Computed values

According to r2SCAN+U, CaVF6 [P-1] has a volume per atom of 15 Å³/atom.

According to DFT (r2SCAN), antiperovskite Sc3AlC [Pm-3m] has a volume per atom of 18 Å³/atom.

According to DFT (r2SCAN), La3 Mg2 O14 Sb3 [R-3m] has a volume per atom of 13 Å³/atom.

According to r2SCAN+U, chromium molybdenum oxide (CrMoO4) [Cmmm] has a volume per atom of 11 Å³/atom.

At the r2SCAN+U level, CrTiNbO6 [P42nm] shows a volume per atom of 11 Å³/atom.

According to r2SCAN+rVV10, silver magnesium gallium telluride (AgMgGaTe3) [Cm] has a volume per atom of 31 Å³/atom.

At the DFT (r2SCAN) level, lithium hydrogen selenite [P2_12_12_1] shows a volume per atom of 12 Å³/atom.

At the r2SCAN+rVV10 level, vanadium ditelluride [C2/m] shows a volume per atom of 26 Å³/atom. Measurements on it find a volume of 24.47 Å³/atom (diffraction).

According to r2SCAN+rVV10, Ge5Te4Se [C2/m] has a volume per atom of 25 Å³/atom.

According to DFT (r2SCAN), AuIr5S8 [F-43m] has a volume per atom of 18 Å³/atom.

At the r2SCAN+rVV10 level, LaTe2 [Pma2] shows a volume per atom of 32 Å³/atom. When LaTe2 (P4/nmm) is measured, the volume is 31.74 Å³/atom (diffraction).

At the r2SCAN+U level, huntite-type gadolinium chromium borate shows a volume per atom of 10 Å³/atom.

At the DFT (r2SCAN) level, BaCu3V2O8(OH)2 [C2/m] shows a volume per atom of 12 Å³/atom. Measurements on it find a volume of 11.64 Å³/atom (diffraction).

According to DFT (r2SCAN), hexagonal lithium cadmium borate has a volume per atom of 11 Å³/atom. In experiments on LiCdBO3 (P-6), the volume is 10.83 Å³/atom (diffraction).

According to r2SCAN+rVV10, C12H8O14Sr2 [P-1] has a volume per atom of 11 Å³/atom. Measurements on C12H8O14Sr2 (P-1) find a volume of 11.08 Å³/atom (295 K, diffraction).

At the DFT (r2SCAN) level, Cl1 Dy1 S1 [P2_1/c] shows a volume per atom of 25 Å³/atom.